[r²SCAN+D3(BJ)] C6H9FO4 (No. 19), at 2 GPa: volume = 7.8 Å³/atom; vs measured: C6H9FO4 (P212121) at ambient pressure: volume = 8.98 Å³/atom (150 K, diffraction)
[PBEsol+SOC] HfPdCoGa (F-43m): density of states within about 0.2 eV of the Fermi level = 0.756 states/eV per atom, largest spin moment on one atom = 0.403 μB, largest orbital moment on one atom, in size = 0.027 μB
[SevenNet-l3i5 (machine-learned potential)] Ru2Ir9Co (P4/mmm), +1% biaxial strain in the (100) plane: energy relative to the unstrained cell = 2.974 meV/atom, mean in-plane stress, positive in tension = 3.242 GPa
[PET-OMat-S (machine-learned potential)] SrNiCuAu (No. 6), +0.5% biaxial strain in the (100) plane: volume = 21.4 Å³/atom